LaZnAlC2 (space group P3m1) (temperature: 300) was studied in Boltzmann equation in PET-MAD, on a structure that the potential relaxed and DFT didn't, where its direction-averaged lattice thermal conductivity at 300 K from the phonon BTE with a machine-learning interatomic potential equals 9.77 W/(m K), its lattice thermal conductivity along the most conductive direction at 300 K from the Boltzmann transport equation with a machine-learned potential equals 10.55 W/(m K), its Boltzmann-transport lattice thermal conductivity κ_l along the poorest-conducting direction at 300 K from a machine-learned force field equals 8.23 W/(m K), its anisotropy factor κ_lat(max)/κ_lat(min) at T = 300 K from the BTE with MLIP force constants equals 1.28, its MLIP-BTE average κ_lat at 300 K with no isotope scattering equals 10.02 W/(m K) and its mean relative phonon linewidth at 300 K (BTE, machine-learning potential) equals 1.57 %.

Within r²SCAN, Ba17O16 (space group I4/m) is found to have a transparency bandwidth above the lowest plasmon energy of 3.54 eV, a width of the photon-energy range with indefinite permittivity of 0.34 eV, a C* of 6, a CIE 1976 lightness (L*) of 38, an a* of 0.00 and a colour coordinate b* of -6.

Within r²SCAN, IrAlSi (space group Aea2) (temperature: 300, carriers: holes, doping: 19) is found to have a p-type power factor anisotropy at 300 K (AMSET, best-axis peak over worst-axis value at the same doping) of 1.1, a peak p-type ZT at 300 K with an assumed lattice thermal conductivity of 0.25, a DP constant for holes of 2.1 eV, an ion-clamped dielectric constant passed to AMSET of 18.0 and a static dielectric constant ε_s (AMSET input) of 30.5.

Mg4MnO5 (space group R-3m) (temperature: 300, grain: 20) was studied in r²SCAN+U (remark: without scattering by spins), where its maximum directional κ_L at 300 K from the r2SCAN+U phonon Boltzmann transport equation equals 20.73 W/(m K), its average lattice thermal conductivity of the isotopically pure crystal at 300 K (BTE, r2SCAN+U) equals 18.43 W/(m K), its lattice thermal conductivity along the a axis at 300 K from the Boltzmann transport equation with r2SCAN+U equals 20.73 W/(m K), its lattice contribution to the thermal conductivity along b at 300 K (Peierls–Boltzmann equation, r2SCAN with a Hubbard U correction) equals 20.73 W/(m K) and its r²SCAN+U Boltzmann transport lattice thermal conductivity κ_lat along [001] at 300 K equals 11.06 W/(m K).

(PH4)Cl·3HF (space group R3) was studied in r²SCAN+rVV10, where its ΔH_f equals -0.93 eV atom⁻¹.

Cu3Fe4AuO8 (space group R-3m) was studied in PBE0, where its theoretical E_g^SOC equals 2.03 eV, its D_calc equals 6.56 g/cm³ and its E_hull (compound itself excluded from the hull) equals 64 meV per atom.

Sr7Bi2F10 (space group I4/mmm) was studied in r²SCAN, where its resistivity–MFP product equals 46.1 10⁻¹⁶ Ω m², its product of bulk resistivity and mean free path along the most favourable axis equals 30.7 10⁻¹⁶ Ω m² and its current spin polarisation (positive for majority spin) equals 0.00 %.

cubic BaSnO3 (space group Pm-3m) (temperature: 300, grain: 20) was studied in HSE, where its c-axis lattice thermal conductivity at 300 K from the Boltzmann transport equation with HSE06 equals 8.19 W/(m K). Experimentally, it has a thermal conductivity of 9.7 W/(m K) (cubic, ceramic, 298 K).

As2Se5 (diarsenic pentaselenide) (space group Ama2) was studied in r²SCAN+rVV10, where its net magnetization equals 0.00 μB/atom.

Within r²SCAN, the (100) surface plane of pyrite-type MgSe2 is found to have a surface formation energy of 0.39 J/m².

KBeN (space group I4/mmm) was studied in r²SCAN, where its volume equals 18.7 Å^3/atom.

LiGaO2 (lithium gallium oxide) (space group Pmc2_1) was studied in G₀W₀@r²SCAN, where its onset energy of fast electron-initiated impact ionization (G0W0) equals 13.5 eV, its theoretical G0W0 quasiparticle gap used in the ionisation rate calculation equals 6.03 eV and its electron lifetime τ(E_c + 15 eV) from G_0W_0 equals 5.15 fs. Experimentally, LiGaO2 (Pna21) has a band gap of 5.6 eV (powder, optical band gap).

Within r²SCAN, NaCaTi2W2FeCo3As6 (space group Pm) is found to have a D_calc of 7.28 g/cm³, an E_hull (compound itself excluded from the hull) of 46 meV per atom and a cohesive energy per atom of 4.60 eV atom⁻¹.

MnGe3O8 (space group Cmmm) was studied in HSE, where its maximum magnetic moment on an individual atom equals 2.59 μB, its net magnetization equals 0.00 T and its ferromagnetic stabilization energy relative to the lowest competing magnetic order equals -3 meV per magnetic atom.

Within rev-vdW-DF2, Sn(NH3)Br2 (space group Cm) is found to have a volume of 19.0 Å^3/atom.

Cs2Hg3NiO6 (space group R-3) was studied in r²SCAN+U, where its D_calc equals 7.28 g/cm³ and its E_hull (compound itself excluded from the hull) equals 66 meV per atom.

The (20-1) surface of Nb2PdTe6 (space group C2/m) was studied in r²SCAN+rVV10, where its surface formation energy equals 0.20 J/m².

CsTlBa2V2O8 (space group P2_1) was studied in HSE, where its theoretical E_g equals 5.01 eV.

Within r²SCAN, the (12-32) surface plane of Sr4IrO6 (space group R-3c) is found to have a surface formation energy of 1.13 J/m².

B2 LaMg (space group Pm-3m) was studied in GGA-PBEsol, where its ΔH_f equals -0.09 eV atom⁻¹. As measured, it has a formation enthalpy of -4.3 kcal/mol, or -0.0932 eV/atom (298 K).

Pb4Te2SeS (space group R-3m) (temperature: 300) was studied in Boltzmann equation in r²SCAN+rVV10, where its r2SCAN BTE mode-averaged phonon linewidth normalized by frequency at 300 K equals 8.59 %.

tetragonal zirconium oxide was studied in r²SCAN, where its ΔH_f equals -3.71 eV atom⁻¹. Measurements on ZrO2 (monoclinic, P21/c) find a formation enthalpy of -262.3 kcal/mol (298 K).

Ru4ZnSi3 (space group P4/mmm) was studied in r²SCAN, where its compression modulus equals 264 GPa.

CsK2Fe8Te8 (space group Cm) was studied in r²SCAN+DMFT at 600 K with a fixed double counting, paramagnetic, with an assumed rate for phonons, where its electrical resistivity at 600 K from dynamical mean-field theory equals 1070 μΩ-cm and its DMFT thermopower in the paramagnetic state at 600 K equals -12 uV/K.